α-Sn | PBEsol | Poisson's ratio (Hill average) 0.280 | Vickers hardness (empirical estimate) 3.286 GPa | longitudinal speed of sound in a polycrystal 3.548 km/s | transverse speed of sound in a polycrystal 1.960 km/s | elastic Debye temperature 199.2 K; vs lab value: Debye temperature = 210 K (gray); Sn (I41/amd): Poisson's ratio = 0.34 (298 K), Knoop hardness = 7.2 kgf/mm² (polycrystal, 25 g load), transverse speed of sound = 1.67 km/s (293 K, isotropic solid); Sn (phase not stated): longitudinal speed of sound = 3.32 km/s (bulk (plate) velocity)
Ag1 Al1 Br6 Cs2 (Fm-3m) | PBE | Poisson's ratio (Hill average) 0.376 | longitudinal speed of sound in a polycrystal 2.608 km/s | transverse speed of sound in a polycrystal 1.161 km/s | elastic Debye temperature 121.9 K
O4 Si1 Ti1 (F-43m), in the GeSiO4 lattice | AM05 | Poisson's ratio (Hill average) 0.443 | longitudinal speed of sound in a polycrystal 9.257 km/s | transverse speed of sound in a polycrystal 2.971 km/s | elastic Debye temperature 375.0 K
CdCr2Se4 spinel | r2SCAN | Poisson's ratio (Hill average) 0.332 | longitudinal speed of sound in a polycrystal 4.448 km/s | transverse speed of sound in a polycrystal 2.231 km/s | elastic Debye temperature 263.7 K; vs lab value: Debye temperature = 360 K (spinel, 90 K)
Br1 Li1 (Fm-3m), in the LiCl lattice | PBEsol | Poisson's ratio (Hill average) 0.264 | longitudinal speed of sound in a polycrystal 5.032 km/s | transverse speed of sound in a polycrystal 2.849 km/s | elastic Debye temperature 372.7 K; vs lab value: Br1 Li1 (NaCl structure, Fm-3m): Debye temperature = 246.8 K (from elastic constants, zero pressure); unstrained Br1 Li1 (NaCl structure, Fm-3m): longitudinal speed of sound = 3.622 km/s (polycrystal, derived from elastic constants and density, VRH average), transverse speed of sound = 2.072 km/s (polycrystal, derived from elastic constants and density, VRH average); unstrained Br1 Li1 (rock salt, Fm-3m): Poisson's ratio = 0.253 (295 K, Hill average of single-crystal elastic constants, ultrasonic pulse)
Se1 Zn1 | PBE | Poisson's ratio (Hill average) 0.293 | longitudinal speed of sound in a polycrystal 4.269 km/s | transverse speed of sound in a polycrystal 2.309 km/s | elastic Debye temperature 267.3 K; vs lab value: Poisson's ratio = 0.28 (sphalerite, CVD material), longitudinal speed of sound = 4.58 km/s, transverse speed of sound = 2.46 km/s, Debye temperature = 273 K (cubic, 300 K)
antiperovskite Sc3AlC (Pm-3m) | r2SCAN | Poisson's ratio (Hill average) 0.167 | longitudinal speed of sound in a polycrystal 8.454 km/s | transverse speed of sound in a polycrystal 5.344 km/s | elastic Debye temperature 663.8 K
AlP (Pa-3), on the lattice of AlAs | r²SCAN+D3(BJ) | Poisson's ratio (Hill average) 0.128 | longitudinal speed of sound in a polycrystal 7.322 km/s | transverse speed of sound in a polycrystal 4.782 km/s | elastic Debye temperature 567.4 K; vs lab value: unstrained AlP (F-43m): Debye temperature = 687 K (300 K)
altaite (PbTe) | PBE | Poisson's ratio (Hill average) 0.245 | longitudinal speed of sound in a polycrystal 3.028 km/s | transverse speed of sound in a polycrystal 1.760 km/s | elastic Debye temperature 177.3 K; vs lab value: Poisson's ratio = 0.26, longitudinal speed of sound = 2910 m/s (300 K, ultrasonic pulse-echo), transverse speed of sound = 1.6 km/s (NaCl type), Debye temperature = 136 K (from elastic constants, ultrasonic wave velocity)
Pb1 S1 (Fm-3m), in the PbSe lattice | PBEsol | Poisson's ratio (Hill average) 0.212 | longitudinal speed of sound in a polycrystal 3.263 km/s | transverse speed of sound in a polycrystal 1.973 km/s | elastic Debye temperature 212.7 K; vs lab value: unstrained Pb1 S1 (Fm-3m): Poisson's ratio = 0.28 (300 K, ultrasonic pulse-echo), Debye temperature = 227 K (200 K, calorimetric); unstrained Pb1 S1 (NaCl type, Fm-3m): longitudinal speed of sound = 3460 m/s, transverse speed of sound = 1910 m/s
zinc-blende MgS | PBEsol | Poisson's ratio (Hill average) 0.356 | longitudinal speed of sound in a polycrystal 6.257 km/s | transverse speed of sound in a polycrystal 2.961 km/s | elastic Debye temperature 351.2 K
antifluorite Rb2O | PBE | Poisson's ratio (Hill average) 0.348
half-Heusler ZrPtSn | PBE | Poisson's ratio (Hill average) 0.296 | longitudinal speed of sound in a polycrystal 4.624 km/s | transverse speed of sound in a polycrystal 2.490 km/s | elastic Debye temperature 296.1 K
ordered Ca3Si0.5Ge0.5N (Fm-3m) | r2SCAN | Poisson's ratio (Hill average) 0.224 | longitudinal speed of sound in a polycrystal 6.476 km/s | transverse speed of sound in a polycrystal 3.863 km/s | elastic Debye temperature 454.7 K
Si | LDA | Poisson's ratio (Hill average) 0.223 | Vickers hardness (empirical estimate) 9.950 GPa | longitudinal speed of sound in a polycrystal 8.801 km/s | transverse speed of sound in a polycrystal 5.258 km/s | elastic Debye temperature 642.9 K; vs lab value: Poisson's ratio = 0.23 (substrate, approximate), Vickers hardness = 1100 kgf/mm², or 10.79 GPa, longitudinal speed of sound = 8429 m/s, transverse speed of sound = 5.4 km/s, Debye temperature = 658 K (value at 0 K)
Al1 Sb1 | LDA | Poisson's ratio (Hill average) 0.270 | Vickers hardness (empirical estimate) 4.615 GPa | longitudinal speed of sound in a polycrystal 4.763 km/s | transverse speed of sound in a polycrystal 2.672 km/s | elastic Debye temperature 288.6 K; vs lab value: Poisson's ratio = 0.26 (polycrystal, 298 K), Knoop hardness = 413 kgf/mm² (zincblende, 300 K), longitudinal speed of sound = 4.91 km/s, transverse speed of sound = 2.84 km/s, Debye temperature = 292 K
rock-salt CeO | r2SCAN | Poisson's ratio (Hill average) 0.274 | longitudinal speed of sound in a polycrystal 5.660 km/s | transverse speed of sound in a polycrystal 3.160 km/s | elastic Debye temperature 421.9 K
Cd1 O3 Ta1 (Pm-3m) | PBE | Poisson's ratio (Hill average) 0.363 | longitudinal speed of sound in a polycrystal 5.634 km/s | transverse speed of sound in a polycrystal 2.612 km/s | elastic Debye temperature 371.8 K
B1 InN, in the ScN lattice | PBEsol | Poisson's ratio (Hill average) 0.292 | longitudinal speed of sound in a polycrystal 7.186 km/s | transverse speed of sound in a polycrystal 3.894 km/s | elastic Debye temperature 578.5 K; vs lab value: unstrained InN (P63mc): Debye temperature = 674 K (300 K)
rock-salt TiC | PBE | Poisson's ratio (Hill average) 0.213 | longitudinal speed of sound in a polycrystal 10.06 km/s | transverse speed of sound in a polycrystal 6.077 km/s | elastic Debye temperature 922.8 K; vs lab value: Poisson's ratio = 0.19, longitudinal speed of sound = 10.09 km/s (ceramic, 96% dense, pulse-echo ultrasonic), transverse speed of sound = 6.1 km/s (ceramic, 96% dense, pulse-echo ultrasonic), Debye temperature = 845 K (calorimetric)
rock-salt GeTe | PBEsol | Poisson's ratio (Hill average) 0.177 | longitudinal speed of sound in a polycrystal 4.311 km/s | transverse speed of sound in a polycrystal 2.701 km/s | elastic Debye temperature 300.4 K; vs lab value: GeTe (R3m): Poisson's ratio = 0.27 (resonant ultrasound spectroscopy at room temperature), transverse speed of sound = 1.8 km/s (polycrystal, resonant ultrasound spectroscopy); GeTe (rhombohedral, R3m): longitudinal speed of sound = 3.384 km/s (ceramic, 300 K, ultrasonic flaw detector), Debye temperature = 215.3 K (ceramic, 300 K, from elastic constants, derived from ultrasonic sound velocities)
CdZn3Te4 (P-43m) | LDA | Poisson's ratio (Hill average) 0.338 | longitudinal speed of sound in a polycrystal 3.740 km/s | transverse speed of sound in a polycrystal 1.849 km/s | elastic Debye temperature 202.7 K
F6 K2 Pd1 (Fm-3m) | PBEsol | Poisson's ratio (Hill average) 0.290 | longitudinal speed of sound in a polycrystal 3.052 km/s | transverse speed of sound in a polycrystal 1.661 km/s | elastic Debye temperature 221.0 K
half-Heusler TiNiSi | r2SCAN | Poisson's ratio (Hill average) 0.245 | longitudinal speed of sound in a polycrystal 7.689 km/s | transverse speed of sound in a polycrystal 4.469 km/s | elastic Debye temperature 609.9 K